RbDy2CuSe4 (Cmcm): calculated and measured properties

### Volume
| source | value | notes |
|---|---|---|
| r2SCAN+rVV10 | 25.73 Å³/atom | calculated |
| DFT (PBE) | 26.74 Å³/atom | calculated |
| DFT (r2SCAN) | 26.21 Å³/atom | calculated |
| measured | 25.94 Å³/atom | diffraction |